ZnSnPBi (I212121); PBEsol; compression modulus 53 GPa
Al$_3$As$_2$Sb (Imm2), +2% biaxial strain in the (001) plane; r2SCAN+D3(BJ); atomic volume 25.1 Å3/atom
fluorite titania (Fm$\bar{3}$m); PBE; lowest optical-branch frequency at the BZ center (negative for an imaginary mode) -84.79 cm⁻¹; direction-averaged optical dielectric constant 10.11; isotropically averaged refractive index n(λ → ∞) 3.180; signed birefringence (n$_ε$ − n$_ω$) 0.000 [measured: TiO2 (P42/mnm): electronic permittivity = 6.34 (average over crystal directions); TiO2 (phase not stated): refractive index = 2.71 (average index); TiO2 (rutile, P42/mnm): size of the birefringence = 0.285]
ordered SnS$_{1.25}$Se$_{0.75}$ (Cm), -1.5% biaxial strain in the (100) plane; PBEsol; distance from S to its farthest first-shell neighbor 2.599 Å; lattice strain perpendicular to the (100) planes 1.290 %
barium hafnium oxide BaHfO$_2$ (R3m); PBE; Fermi-surface average of v$_F$ 1.906 10⁵ m/s
GaAl$_2$AsSb$_2$ (P3m1), -0.75% biaxial strain in the (0001) plane; PBE; E(ε) − E(0) 1.249 meV per atom; mean in-plane normal stress in the tension-positive convention -0.915 GPa
bismuth titanium oxide BiTiO$_3$ (R$\bar{3}$c); WC; DOS near E$_F$ (about ±0.2 eV) 0.437 states/eV per atom
AgGaSeTe (I212121); HSE06; computed band gap E$_g$ 1.26 eV
yttrium aluminum oxide YAl$_3$O$_6$ (C2/m); PBE; atomic volume 11.7 Å3/atom
SnWS$_3$Se (P3m1); LDA; DOS near E$_F$ (about ±0.2 eV) 0.224 states/eV per atom
potassium lithium niobium oxide KLiNb$_2$O$_6$ (R3); PBEsol; electron effective mass 1.02 m0
Mn-Al-Sn compound Mn$_6$AlSn (P$\bar{6}$m2); SCAN (remark: not the ground state); DOS near E$_F$ (about ±0.2 eV) 0.668 states/eV per atom; spin polarisation in the vicinity of the Fermi level -26.07 %; largest local spin magnetic moment μ$_{spin}$ 3.194 Bohr magnetons
PbF2 (Fm-3m); GW (G0W0 from PBE); computed direct gap E$_g$,dir 6.521 eV [measured: band gap = 5.0 eV (cubic)]
Ti-W-Ru compound TiWRu$_2$ (Pmma); r2SCAN; DOS near E$_F$ (about ±0.2 eV) 0.563 states/eV per atom
GaSe (gallium(II) selenide), nanosheet, +1% biaxial strain in its plane; PBEsol; E(ε) − E(0) 1.467 meV per atom; average in-plane stress (tensile positive) 0.900 N/m
ordered Hf$_{0.25}$Ti$_{0.75}$Si (Pm), -1.5% biaxial strain in the (001) plane; PET-MAD-S 1.6 (machine-learned potential); atomic volume 15.1 Å3/atom
ZrSb$_2$ (zirconium diantimonide) (Fddd); PBEsol; ΔE$_f$ -0.47 eV atom⁻¹
ordered Sn$_{0.1}$Ge$_{0.1}$Si$_{0.8}$ (R3m); GFN1-xTB (tight binding); atomic volume 23.0 Å3/atom
wurtzite aluminium arsenide; GFN1-xTB (tight binding); atomic volume 21.7 Å3/atom [measured: AlAs (F-43m): volume = 22.67 Å³/atom (diffraction)]
strontium ruthenium iron oxide Sr$_2$RuFeO$_6$ (P4/mmm), +1.5% uniaxial strain along [110]; revPBE+U (remark: doubtful: the cell isn't fully relaxed); net magnetization 0.77 Bohr magnetons per atom
Ta-W-Co compound TaWCo$_6$ (P$\bar{6}$m2); LDA; atomic volume 11.0 Å3/atom
GeCS$_4$ (I$\bar{4}$); r2SCAN; atomic volume 19.8 Å3/atom
LiAlSn2O6 (R3), +2.4% biaxial strain in the (0001) plane, other dimensions held; PBEsol; avg. NN distance r$_{NN}$ 2.000 Å; shortest Li–X distance (X in the first shell) 2.091 Å; distance from Li to its farthest first-shell neighbor 2.091 Å
CoCu3Al8 (C2); PBEsol; computed band gap E$_g$ 0.00 eV
Ag (Im-3m); rSCAN; atomic volume 17.4 Å3/atom [measured: Ag (Fm-3m): volume = 17.05 Å³/atom (293 K, diffraction)]
ordered In$_{0.2}$Ga$_{0.8}$P (R3m), at 1 GPa; PBEsol; relative volume change -1.209 %
NbWS$_2$Se$_2$ (P$\bar{6}$m2), +1% biaxial strain in the (0001) plane; GFN1-xTB (tight binding); atomic volume 17.6 Å3/atom
lead mercury sulfide PbHgS$_2$ (I4/mcm); PBE; lowest optical-branch frequency at the BZ center (negative for an imaginary mode) -56.03 cm⁻¹
2H-carborundum (P6$_3$mc), +2.4% uniaxial strain along [1-100]; PBEsol+D3; atomic volume 10.6 Å3/atom [measured: unstrained SiC (P63mc): volume = 10.34 Å³/atom (diffraction)]
NbNO (I4$_1$md), +1.5% biaxial strain in the (001) plane; AM05; atomic volume 13.2 Å3/atom [measured: unstrained NbNO (P21/c): volume = 10.65 Å³/atom (diffraction)]
rubidium cesium platinum iodide RbCsPtI$_6$ (F$\bar{4}$3m); PET-OMat-S (machine-learned potential) (remark: without LO-TO splitting); ω$_{max}$(Γ) 172 cm⁻¹
aluminum tantalum niobium oxide Al$_2$TaNbO$_8$ (Cm), +1% biaxial strain in the (010) plane; PBE (remark: doubtful); electron effective mass 1.63 m0